## SrRu₂GeAs in I4mm, #107
vdW-DF-cx results
cell volume per atom: 19.0 A^3/atom

## RbNaAg₂Se₂Te₄ in C2, #5
vdW-DF3-opt2 results
remark: doubtful: it includes the strain energy of another functional's geometry
mixing energy relative to RbAgSeTe₂ and NaAgSeTe₂ in the C2/c structure: 8.833 meV per atom

## Te₄Sb₃AsBr₄ in Cm, #8
LDA results
lowest optical-branch frequency at the BZ center (negative for an imaginary mode): 42.20 cm-1

## Lu3C2 in P-3m1
PBEsol results
cell volume per atom: 18.2 A^3/atom

## W₂Ru₃Ir₃ in Amm2, #38
r²SCAN results
a: 4.367 angstrom
b-axis lattice constant: 5.481 angstrom
lattice constant c: 9.502 angstrom
calculated density: 18.22 g/cm3
nearest-neighbor distance averaged over all atoms: 2.691 angstrom

## SnO in Pmn2₁, #31, +0.75% [100]/[010] shear strain
HSE06 results
calculated electronic band gap: 2.08 eV
lab value: unstrained SnO (P4/nmm): band gap 0.7 eV

## SrSiAs2 in I-42d
HSE06 results
cell volume per atom: 25.4 A^3/atom

## Bi₃SbSi₂O₁₀ in P1, #1
r²SCAN results
static dielectric constant ε0: 28.0

## BeZn₄Se₃Te₂ in Imm2, #44
r²SCAN results
harmonic mean of the directional hole effective masses: 0.284 m_0

## Mg₃TaNb₂N₆ in C2/m, #12
PBEsol+DMFT results
maximum dynamically screened moment of a d shell in the paramagnetic state: 0.098 μ_B
largest instantaneous d-shell magnetic moment: 1.572 μ_B
quasiparticle mass renormalisation: 1.083

## ZnAlSbS in R3m, #160
r²SCAN results
formation energy from the elements: -0.54 eV/atom

## wurtzite BAs
r²SCAN results
highest Γ-point phonon frequency of the simulation cell: 710.6 cm-1